compound & symmetry & system & expt. & method & remark & result \\
\hline
monoclinic RbFe5Ti5F36 & P2/m & - & - & r2SCAN+U & the magnetic order is undecided & largest site-resolved magnetic moment 4.08 μB; volume magnetization μ0M 0.08 T; energy by which FM order is favored over the best competing order -45.1 meV per magnetic atom \\
SrMo2O6 & R-3 & - & - & DFT (r2SCAN) & - & theoretical band gap 0.98 eV \\
PtV2Te3 & R-3c & - & - & r2SCAN+rVV10 & - & net magnetization 0.00 μB/atom \\
triclinic SrCuS2O6 & P-1 & - & - & DFT (r2SCAN) & - & formation energy -1.83 eV per atom \\
monoclinic RbFeSe2 & C2/c & - & - & DFT (r2SCAN) & - & crystal density 4.17 g/cm^3; E_compound − E_competing phases 55 meV/atom; cohesive energy 3.51 eV per atom \\
tetragonal Cd4TeSeS2 & I-42m & - & - & hybrid DFT (HSE06) & - & theoretical Eg^dir 1.59 eV \\
TaNb5WBi & Pmm2 & (001) surface & - & DFT (r2SCAN) & - & surface formation energy 2.02 J/m² \\
Y2C3Se & C2/m & - & - & DFT (r2SCAN) & - & formation energy -0.85 eV per atom \\
tetragonal Cu3PdO3 & P4_122 & - & - & r2SCAN+U+rVV10 & - & largest site-resolved magnetic moment 0.63 μB; volume magnetization μ0M 0.00 T; energy by which FM order is favored over the best competing order -16 meV per magnetic atom \\
tetragonal Si3N4 (silicon nitride) & I-42m & - & Si3N4 (cubic spinel, Fd-3m): band gap 4.8 eV (powder, soft X-ray absorption and emission spectroscopy) & hybrid DFT (HSE06) & - & theoretical Eg^dir 4.78 eV \\
ZrMnSn & Pnma & - & - & DFT (r2SCAN) & - & formation energy -0.41 eV per atom \\
Y2RuO6 & C2 & - & - & DFT (r2SCAN) & - & formation energy -2.57 eV per atom \\
monoclinic Cu3VS3 & Cm & - & - & r2SCAN+rVV10 & - & V/N 17.7 Å3/atom \\
orthorhombic P3O7 & Pnma & - & - & r2SCAN+rVV10 & - & formation energy -2.11 eV per atom \\
rhombohedral Cd6BeCoCr16S32 & R3m & - & - & DFT (r2SCAN) & - & shear modulus μ 38 GPa; modulus of elasticity in tension 99 GPa \\
orthorhombic MnCrOF2 & Ibca & - & - & r2SCAN+U & - & formation energy -2.42 eV per atom \\